Computed values

- rhombohedral In4TeSe2S (No. 160): PBE+D3(BJ) computed direct gap E_g,dir 0.166 eV
- Cu3AgCl4 (P-43m): HSE06 computed direct gap E_g,dir 2.230 eV
- trigonal LaAlTe3 (lanthanum aluminum telluride) (No. 156): GW (G0W0@PBE) computed direct gap E_g,dir 1.026 eV
- tetragonal Ag2IBr (No. 129): HSE06@PBE computed direct gap E_g,dir 3.321 eV
- Zr3Se5S, atomically thin sheet: HSE03 computed direct gap E_g,dir 1.820 eV
- trigonal Mo2S3Se (No. 156), uniaxial strain ∥ [1-100]: -1%: GW (G0W0@PBE) (remark: doubtful) computed direct gap E_g,dir 1.795 eV
- cubic BaZrO3 (Pm-3m), on the lattice of PbZrO3: r2SCAN computed direct gap E_g,dir 4.004 eV; vs observed: unstrained BaZrO3 (cubic perovskite, Pm-3m): smallest direct gap 4.86 eV (UV-visible transmittance)
- hexagonal stannic selenide (No. 186), with the lattice vectors of SnS2: PBE+D3(BJ) (remark: doubtful: the gap is so narrow that the bands may be crossed or inverted) computed direct gap E_g,dir 0.501 eV; vs observed: unstrained SnSe2 (P-3m1): smallest direct gap 1.62 eV (optical measurement)
- Al2TeSe (P-6m2): GW (G0W0@PBE) computed direct gap E_g,dir 2.180 eV
- trigonal CdGe2I6 (No. 164): GLLB-SC computed direct gap E_g,dir 3.121 eV
- tetragonal Hf3ZrSe8 (hafnium zirconium selenide) (No. 115): HSE06@PBE computed direct gap E_g,dir 1.048 eV
- Si5Ge3 (P-43m): PBE computed direct gap E_g,dir 0.526 eV